Calculated properties

PBE+SOC run on Cs (space group Im-3m) finished: volume = 83.0 A^3/atom; vs lab value: volume = 110.45 Å³/atom (5 K, diffraction)
GGA-PBEsol run on TaNbC (space group P3m1, #156) finished: volume = 13.7 A^3/atom